Calculated properties

We ran HSE on Ni2Cu3 in Immm and found that its calculated band gap is 0.00 eV.

When pyrite-type PtN$_{2}$ (+1.6% biaxial strain parallel to (001)) is calculated with LDA, the calculated band gap is 1.44 eV.

When α-CTa$_{2}$ in P$\bar{3}$m1 (at 7.5 GPa) is calculated with r2SCAN+rVV10, the calculated band gap is 0.00 eV. As measured, CTa2 (P-3m1) at ambient pressure has a band gap of 0 eV (a metal, no gap).

We ran LDA on Sr in Im-3m (+1.5% biaxial strain in the (111) plane, other dimensions held) and found that its calculated band gap is 0.00 eV. Experiment gives unstrained Sr (Fm-3m) a band gap of 0 eV (a metal, no gap).